Q: What does MACE-MPA-0 (machine-learned potential) give for Nb3Mo3Co7 in R3m, rhombohedral (uniaxial strain ∥ [0001]: +2%)?
A: The strain energy is 4.232 meV/atom and the uniaxial stress σ (positive in tension) is 5.115 GPa.

Q: What does PBE+D3 give for PbSnO2 in P4mm (+2% uniaxial strain along [001])?
A: The electron band mass is 0.30 m_e.

Task: estimate the PET-OMat-S (machine-learned potential) result for SnGe3Te4 in R-3m (+0.8% biaxial strain in the (10-10) plane).
Answer: volume 29 Å3/atom

Q: What does PBE+U give for Ni2Zn2Ta2O9 in P-3c1, trigonal?
A: The formation energy per atom is -2.4 eV per atom.

Q: What does HSE06@PBE give for ilmenite CdSnO3 in R-3 (-1.5% biaxial strain in the (0001) plane, other dimensions held)?
A: The calculated direct band gap is 2.926 eV.
In the lab, unstrained CdSnO3 (ilmenite, R-3) shows a band gap of 3.07 eV.

Q: What does GGA-PBEsol give for IrCo2Cu2Al10 in P4mm, tetragonal (under biaxial strain of +3% in the (001) plane) (remark: doubtful)?
A: The perpendicular strain ε⊥ along the (001) normal is -1.543 %.

Task: estimate the WC result for NaCl-type CsF (at 3 gigapascals).
Answer: directionally averaged hole effective mass (harmonic mean) 1.632 m_e

Task: estimate the GGA-PBEsol result for LiNbO3-type ZnSnO3 in R3c, rhombohedral.
Answer: formation energy per atom -1.6 eV per atom

Q: What does GFN1-xTB (tight binding) give for ordered Ge0.625Si0.375 in Cm, monoclinic (uniaxial strain ∥ [100]: +3%)?
A: The strain energy is 7.101 meV/atom and the uniaxial stress σ (positive in tension) is 3.195 GPa.

Task: estimate the HSE06@PBE result for defect chalcopyrite ZnGa2Se4 (+3% biaxial strain parallel to (001), zero out-of-plane strain).
Answer: calculated direct band gap 1.990 eV
In experiments on unstrained ZnGa2Se4 (defect chalcopyrite, I-4), the band gap is 2.2 eV (298 K, approximate).

Task: estimate the GGA-PBE result for NbWMoSi6 in Imm2, orthorhombic (at 8 gigapascals).
Answer: volume 13 Å3/atom

Q: What does PET-OMat-S (machine-learned potential) give for Sc2ZrAs2Se2 in Pmmm, orthorhombic?
A: The volume is 23 Å3/atom.

Q: What does HSE06@PBE give for InBr in Cmcm, orthorhombic (at 4.5 gigapascals)?
A: The calculated direct band gap is 1.261 eV.
When InBr (Cmcm) at ambient pressure is measured, the smallest direct gap is 2.33 eV (2 K, polarised reflection).

Q: What does SCAN give for a 2D slab of NiBr2?
A: The EA is 4.6 eV.

Task: estimate the r²SCAN result for SnGeSi in P3m1, trigonal (uniaxial strain ∥ [0001]: -1.2%).
Answer: mean transverse normal strain 0.234 %

Q: What does WC give for NaCl-type TlI?
A: The volume is 40 Å3/atom.
In the lab, TlI (Pm-3m) shows a volume of 36.99 Å³/atom (diffraction).

Q: What does r²SCAN give for hcp Y in P63/mmc (at 4.5 GPa)?
A: The calculated band-gap energy is 0.0 eV.
In the lab, Y (α, P63/mmc) at ambient pressure shows a band gap of 0 eV (a metal, no gap).

Q: What does GGA-PBE give for VCrSe2 in C2/m, monoclinic?
A: The volume is 18 Å3/atom.

Task: estimate the LDA result for a 2D slab of ScTeCl (uniaxial Δa/a0 = +2%, with a the shortest lattice vector).
Answer: electron band mass 0.87 m_e

Q: What does PET-OMat-S (machine-learned potential) give for Au2Cu in P6_3/mmc, hexagonal?
A: The formation energy per atom is 0.0 eV per atom.

Task: estimate the GGA-PBE result for Ba2FeNbO6 in P4/mmm, tetragonal (under biaxial strain of -3% in the (001) plane).
Answer: density of states N(E) averaged over approximately EF ± 0.2 eV 0.212 states/eV per atom, spin polarization near the Fermi level -48.63 %, largest local magnetic moment (spin contribution) 3.247 μB and average in-plane stress (tensile positive) -8.546 GPa

Task: estimate the AM05 result for Cr3Mo3CN5 in P3m1, trigonal.
Answer: net magnetic moment μ 0.6 μB/atom

Q: What does GGA-PBEsol give for RuCo2PtSi8 in Pmmm, orthorhombic (at 12 gigapascals)?
A: The cell length a is 3.701 angstrom, the length of lattice vector b is 5.715 angstrom, the lattice constant c is 7.393 angstrom, the mass per unit volume is 6.783 g cm⁻³, the average nearest-neighbor distance ⟨dNN⟩ is 2.279 angstrom and the average distance from the Pt site to its 8 nearest neighbors is 2.446 angstrom.

Q: What does GGA-PBEsol give for ordered Mg0.5Cd0.5Te in I-42d, tetragonal (uniaxial strain ∥ [001]: +3%)?
A: The strain energy is 2.177 meV/atom and the uniaxial stress σ (positive in tension) is 0.721 GPa.